K3Bi2(AsO4)3 (C2/c): theory against experiment

Volume. Calculations give 15.43 Å³/atom with DFT (r2SCAN). In the lab it is 15.38 Å³/atom (293 K, diffraction).